{"formula": "MgSiF6", "sg": "R-3, #148", "xc": "HSE03", "theoretical band gap [eV]": 9.8}
{"formula": "CdSnGeZnO4", "sg": "Pm, #6", "case": "+1.5% shear, axes [010] and [001]", "xc": "PBEsol", "theoretical band gap [eV]": 0.5}
{"formula": "In5P2AsSb2", "sg": "I-4m2, #119", "xc": "r2SCAN", "remark": "doubtful: the gap is so narrow that the bands may be crossed or inverted", "theoretical band gap [eV]": 0.1}
{"formula": "Cd2SiS4", "sg": "I-42m, #121", "case": "+1% strain applied along the [100] axis", "xc": "HSE06", "theoretical band gap [eV]": 3.2}
{"formula": "delta′-NbN", "sg": "P63/mmc", "case": "+1% biaxial strain in the (11-20) plane", "expt.": "unstrained NbN (Fm-3m): band gap = 0 eV (a metal, no gap)", "xc": "PBEsol+DMFT", "theoretical band gap [eV]": 0.0}
{"formula": "GaAu2Sb", "sg": "R-3m, #166", "xc": "LAK", "theoretical band gap [eV]": 0.0}
{"formula": "chalcopyrite MgSiAs2", "expt.": "optical gap = 1.83 eV (at an unstated temperature)", "xc": "HSEsol", "theoretical band gap [eV]": 1.8}
{"formula": "Rb3TeF", "sg": "Pm-3m, #221", "case": "(001) biaxial strain, ε = +1%", "xc": "rMGGAC", "theoretical band gap [eV]": 3.4}
{"formula": "HfTiZrPd", "sg": "P4mm, #99", "xc": "HISS+SOC", "theoretical band gap [eV]": 0.0}
{"formula": "GaAl2B2N5", "sg": "Imm2, #44", "xc": "HSE06", "theoretical band gap [eV]": 3.8}
{"formula": "RbCdInBr6", "sg": "P312, #149", "case": "cell parameters taken from RbCdInCl6", "xc": "PBEsol0+SOC", "theoretical band gap [eV]": 4.4}
{"formula": "Mo4N3", "sg": "R-3m, #166", "xc": "r2SCAN", "theoretical band gap [eV]": 0.0}
{"formula": "Rh5Ni", "sg": "P4/mmm, #123", "case": "+2% [001] uniaxial strain, lateral dimensions fixed", "xc": "AM05", "theoretical band gap [eV]": 0.0}
{"formula": "L12 Ag3In", "case": "+0.5% strain applied along the [111] axis", "xc": "HSE06", "theoretical band gap [eV]": 0.0}
{"formula": "Ag2TeI4", "sg": "I4/m, #87", "xc": "v2-sregTM", "theoretical band gap [eV]": 1.8}
{"formula": "AlBP2", "sg": "P3m1, #156", "case": "+0.5% strain applied along the [1-100] axis", "xc": "MS1", "theoretical band gap [eV]": 1.0}
{"formula": "K2MoOBr5", "sg": "I4mm", "xc": "DD-PBE0", "theoretical band gap [eV]": 3.4}
{"formula": "ordered In0.5Al0.5P", "sg": "I-42d, #122", "case": "(001) biaxial strain, ε = +1.5%", "expt.": "In0.5Al0.5P (zincblende random alloy, F-43m): smallest direct gap = 2.6 eV (film, low-temperature optical absorption)", "xc": "HSE06", "theoretical band gap [eV]": 2.2}
{"formula": "Sc3AlN4", "sg": "Pm-3m", "case": "-1.5% uniaxial strain along [001]", "xc": "B3LYP", "theoretical band gap [eV]": 1.8}
{"formula": "CsRbSe", "sg": "F-43m, #216", "xc": "DD-RSH-CAM", "theoretical band gap [eV]": 3.7}
{"formula": "GaCl3", "sg": "P-1, #2", "xc": "GW (G0W0 from r2SCAN)", "theoretical band gap [eV]": 7.4}
{"formula": "NaLiMgSe2", "sg": "P3m1, #156", "case": "cell parameters taken from NaLiMgS2", "xc": "ωB97X", "theoretical band gap [eV]": 8.4}
{"formula": "tetragonal BiOCl", "expt.": "band gap = 3.46 eV (298 K, indirect, optical absorption)", "xc": "LDA", "theoretical band gap [eV]": 2.5}
{"formula": "Na2BiInS4", "sg": "P2/m, #10", "case": "cell parameters taken from Na2BiInSe4", "xc": "HSE06", "theoretical band gap [eV]": 1.8}